Computed values

## CCuNSe in No. 186
r2SCAN results
cell volume per atom: 19.5 Å³/atom

## AgFeO2 in I-42d
HISS results
cell volume per atom: 13.9 Å³/atom
measured: AgFeO2 (R-3m): volume = 12.39 Å³/atom (diffraction)

## Pd2Ti3W in No. 65
r2SCAN results
cell volume per atom: 15.6 Å³/atom

## ordered BaSe0.75Te0.25 in No. 139
r2SCAN results
cell volume per atom: 38.6 Å³/atom

## CaO3Zr in No. 167
MACE-MPA-0 (machine-learned potential) results
cell volume per atom: 13.6 Å³/atom
measured: CaO3Zr (Pm-3m): volume = 12.99 Å³/atom (diffraction)

## Ta9Sn2Pb in C2/m, -1.2% biaxial strain in the (100) plane
r2SCAN results
cell volume per atom: 18.6 Å³/atom

## GePtSn in No. 216
PBEsol results
cell volume per atom: 20.3 Å³/atom

## As2BRb3 in No. 15, under an applied pressure of 1.5 GPa
PBEsol0 results
cell volume per atom: 31.2 Å³/atom
measured: As2BRb3 (C2/c) at ambient pressure: volume = 34.62 Å³/atom (diffraction)

## Si2Ta2V in No. 127
LDA results
cell volume per atom: 14.4 Å³/atom

## Hg3STe2 in No. 44
r2SCAN+rVV10 results
cell volume per atom: 31.4 Å³/atom

## Sn4STe3 in C2/m
r2SCAN+rVV10 results
cell volume per atom: 29.6 Å³/atom

## Al3Mn in No. 221, under an applied pressure of 12 GPa
r2SCAN results
cell volume per atom: 13.0 Å³/atom

## ordered Cd0.5Zn0.5S0.75Se0.25 in No. 35
r2SCAN results
cell volume per atom: 23.1 Å³/atom

## IrSiTe in No. 14
PET-MAD-S 1.6 (machine-learned potential) results
cell volume per atom: 19.4 Å³/atom

## MgZr3 in Pmm2
PET-OMat-S (machine-learned potential) results
cell volume per atom: 22.8 Å³/atom

## Si2Ta3Ti in No. 42, (001)-plane biaxial strain: +0.5%
PBEsol results
cell volume per atom: 15.7 Å³/atom